Within bond-order (force field), ordered CdTe₀.₅Se₀.₅ (space group P4̄m2) (ε_biax = -3% in the (001) plane) is found to have an atomic volume of 29.8 A^3/atom.
Within GGA-PBEsol, TiMoN (space group Imma) is found to have an atomic volume of 11.8 A^3/atom.
Within GGA-PBE, TaMo₃N₄ (space group P2/m) (uniaxial [001] strain of +0.75%) is found to have an atomic volume of 10.3 A^3/atom.
Within PBE+D3(BJ)-ATM, rutile GeO2 (space group P42/mnm) is found to have an atomic volume of 9.6 A^3/atom. When GeO2 (P42/mnm) is measured, the volume is 9.23 Å³/atom (diffraction).